Calculated properties

Formula	Symmetry	System	Functional	Result	experiment
LaCu2O4	C2/c	-	r2SCAN+U	bulk modulus 156 GPa	-
ScCuGa4	I4/mmm	(116)-oriented surface	DFT-PBEsol	surface energy 0.99 J m⁻²	-
CaTi2SnO6	Pmc21	-	DFT-r2SCAN	formation energy per atom -2.94 eV/atom	-
Cs2RbGaOS2	P21/c	-	DFT-HSE06	HSE06 BTE lattice thermal conductivity κL in the best-conducting direction at room temperature 0.39 W/(m K)	-
LaInTi2O6	Fm-3m	-	DFT-HSE06	cell volume per atom 12.0 Å^3/atom	-
Sc3O2S2	R-3m	-	r2SCAN, for the best-conducting or the mean polarisation	first plasmon energy Ep (best-conducting or mean polarisation) 1.49 eV	-
AlN	Fm-3m	-	DFT-HSE06	cell volume per atom 8.2 Å^3/atom	AlN (P63mc): volume 10.43 Å³/atom (diffraction)
MgIn4ON4	Cmc21	(510)-oriented surface	r2SCAN+rVV10	surface energy 1.55 J m⁻²	-